First-principles data

NiPtO2, thin (11-20)-oriented layer, about 7 Å thick (on the ordered crystal's own axes), with Cr for the outermost Ni / GGA-PBEsol / work function: 4.16 eV
Sn2KS4 (Cm, #8) / GGA-PBEsol / volume: 28.7 Å³ per atom
GaB2P3 (P3m1, #156), magnesium replacing gallium (site 1 of 2), 1 in 8 / vdW-DF3-opt1 (remark: doubtful: it includes the strain energy of another functional's geometry) / substitution energy: -0.09 eV
SnCrO2 (R-3m, #166), fluorine replacing oxygen, 1 in 14 / r2SCAN+rVV10 (remark: doubtful: it includes the strain energy of another functional's geometry) / substitution energy: 0.12 eV
Cu3In (I4/mmm) / r2SCAN+SOC / density of states within about 0.2 eV of the Fermi level: 0.262 states/eV per atom
Nb5SnGe2 (Fmmm) / rev-vdW-DF2 / density of states within about 0.4 eV of the Fermi level: 0.466 states/eV per atom
Ni4PtMn3 (Cmmm, #65) / LDA / density of states within about 0.4 eV of the Fermi level: 1.175 states/eV per atom / spin polarisation near the Fermi level: 26.58 % / largest spin moment on one atom: 3.277 μB
Hg2Yb (P6/mmm, #191) / GGA-PBEsol / density of states within about 0.2 eV of the Fermi level: 1.825 states/eV per atom / mean Fermi velocity: 1.811 10⁵ m/s / shear modulus (Hill average): 24.82 GPa / Young's modulus (Hill average): 65.20 GPa / elastic constant C11: 124.1 GPa / elastic constant C12: 64.20 GPa
Mo2WNbSi8 (I4/mmm, #139), neutral molybdenum vacancy, 24-atom cell, from the pure elements / optB88-vdW (remark: doubtful: it includes the strain energy of another functional's geometry) / formation energy: 3.72 eV
Al5InAs6 (P1, #1), neutral aluminum on the arsenic site (site 3 of 3), 36-atom cell, from the pure elements / r2SCAN+D3(BJ) (remark: doubtful: it includes the strain energy of another functional's geometry) / formation energy: 3.93 eV
ZnCd3S3Te (R3m, #160) / GGA-PBEsol / volume: 25.4 Å³ per atom
(110)-oriented AlSc4Mg3 surface (P4/mmm, #123), 7.4 Å film / PET-MAD-S 1.6 (machine-learned potential) / surface energy: 1.22 J/m²
BeCu2SiSe4 (Amm2) / r²SCAN / lattice constant a: 3.771 Å / lattice constant b: 7.544 Å / lattice constant c: 11.13 Å / density: 5.035 g/cm³ / mean distance to the nearest neighbour: 2.291 Å / mean distance from Si to its 4 nearest neighbours: 2.345 Å
AgCu3RbFr3 (Fmmm, #69) / r²SCAN / formation energy: 0.48 eV per atom
Ag3NbSe2Te2 (Cmm2) / r²SCAN / lattice constant a: 8.678 Å / lattice constant b: 9.184 Å / lattice constant c: 6.303 Å
Ag3Te (Pm-3m, #221), neutral tellurium vacancy, 32-atom cell / HSE06 / density of states within about 0.4 eV of the Fermi level: 0.200 states/eV per atom
(110)-oriented AuNi2Pt3 surface (P4/mmm, #123), 3.9 Å film / EAM (force field) / surface energy: 2.16 J/m²
(110)-oriented Cu2Ag3 surface (P4mm, #99), 4.0 Å film / LDA (remark: doubtful: it includes the strain energy of another functional's geometry) / surface energy: 1.43 J/m²
NbNi4 (Imma), (001) surface, 12.2 Å film / GGA-PBEsol / work function: 4.90 eV
(10-10)-oriented AlAg2Ba surface (P6_3/mmc, #194), 11.9 Å film / HSE06 / computed band gap: 0.00 eV
Au2CuZn4 (R-3m), neutral Cu vacancy, 28-atom cell, from the pure elements / LDA (remark: doubtful: it includes the strain energy of another functional's geometry) / formation energy: 1.53 eV
W3NbS5Te3 (P3m1, #156) / PBEsol+DMFT / largest lasting moment of a d shell in the paramagnet: 0.306 μB / largest instantaneous moment of a d shell: 1.727 μB
GaCu2AgS4 (I-42m, #121), chlorine replacing sulfur, 1 in 16 / r2SCAN+D3(BJ)-ATM (remark: doubtful: it includes the strain energy of another functional's geometry) / substitution energy: -0.78 eV
SnHfO4 (Cmmm, #65), bismuth replacing tin, 1 in 8 / DD-RSH-CAM (remark: doubtful) / computed widest gap near the Fermi level: 1.862 eV
Ti3VN2 (Imma) / r²SCAN / formation energy: -1.37 eV per atom
AuTi4C2As (P-6m2, #187), copper replacing gold, 1 in 4 / HSE06 (remark: doubtful: it includes the strain energy of another functional's geometry) / substitution energy: 0.90 eV
(010)-oriented InBiSe3 surface (Pnma, #62), 4.1 Å film / HSE06 / computed band gap: 2.45 eV; vs expt.: InBiSe3 (alloy, R-3m): band gap = 0.85 eV (film, optical)
TiCuGe (P6_3mc, #186) / HSE06 / density of states within about 0.4 eV of the Fermi level: 0.309 states/eV per atom
CuInSe2 (I-42m) / PET-MAD-S 1.6 (machine-learned potential) / bulk modulus: 23 GPa; vs expt.: CuInSe2 (I-42d): bulk modulus = 75 GPa
InAu3Mg4 (R-3m, #166) / r2SCAN+SOC / density of states within about 0.4 eV of the Fermi level: 0.273 states/eV per atom
Al2InP2As, thin (100)-oriented layer, about 8 Å thick (on the ordered crystal's own axes), with N for the outermost As / r²SCAN / electron affinity: 4.63 eV
(010)-oriented ZnAu3Y3Mg2 surface (Amm2, #38), 19.5 Å film / BEEF-vdW / work function: 3.54 eV